First-principles data

CTaV in P3m1; r2SCAN; G-modulus: 126 GPa; Young's modulus: 323 GPa
Bi2O7W in Cc; r2SCAN+rVV10; magnetic moment: 0.0 μ_B/atom
MnNiSc6 in Pnma; r2SCAN; enthalpy of formation: -0.1 eV per atom
BiNaO2 in R-3m; r2SCAN+rVV10; volume: 15 Å³/atom; vs expt.: BiNaO2 (C2/c): volume 15.60 Å³/atom (diffraction)
K3TiMn2P3S in Cm; r2SCAN+rVV10; maximum magnetic moment on an individual atom: 3.98 Bohr magnetons; magnetization: 0.00 T; energy change from FM to the most stable non-FM ordering: -93 meV per magnetic atom
AlNa3O12Os2Si2 in I41/acd; r2SCAN; calculated Eg: 1.0 eV
O5TiTl2 in Pnma; r2SCAN+U+rVV10; G-modulus: 43 GPa; Young's modulus: 115 GPa
HfRu3 in Pm-3m; r2SCAN; bulk elastic modulus: 251 GPa
BiLiSe2 in R-3m, (0001) surface plane; r2SCAN+rVV10 (remark: may be polar); surface energy per unit area: 0.8 J/m^2
CuHfO5V in C2/m; PET-MAD, harmonic, on a structure that the potential relaxed and DFT didn't; lowest Γ-point optical phonon frequency from a machine-learned potential (negative if imaginary): -36 cm^-1; highest Γ-point phonon frequency without LO-TO splitting (machine-learning potential): 903 cm^-1; lowest vibrational wavenumber among modes that double the unit cell (machine-learned force field, negative when imaginary): -39 cm^-1; frequency of the most unstable phonon mode with a machine-learned interatomic potential (negative, or 0 if all modes are stable): -39 cm^-1; MLIP maximum phonon frequency: 935 cm^-1
In2O in Cccm; r2SCAN; enthalpy of formation: -1.0 eV per atom
iridium monoboride (IrB) in P-6m2, (30-31) surface plane; r2SCAN; surface energy per unit area: 2.1 J/m^2